When Sc2VAl3 intermetallic (R-3m) is calculated with DFT (r2SCAN), the modulus of rigidity is 72 GPa and the Young's modulus (Y) is 173 GPa.

When hexagonal Bi2Ge2Te5 is calculated with r²SCAN+D4, the modulus of rigidity is 23 GPa and the Young's modulus (Y) is 55 GPa.

We ran r²SCAN+rVV10 on the sodium indium telluride NaInTe2 (Ibam) (no spin) and found that its ρ is 5.27 g cm⁻³ and its atomisation energy per atom is 2.93 eV/atom.

When Ba2S2Se2Si (P2_1/m) is calculated with an estimate of Ce³⁺'s light (r²SCAN+U ΔSCF and a learned potential's force constants, scaled to measurement), the est. Ce(III) 5d-to-4f transition energy in emission is 2.97 eV.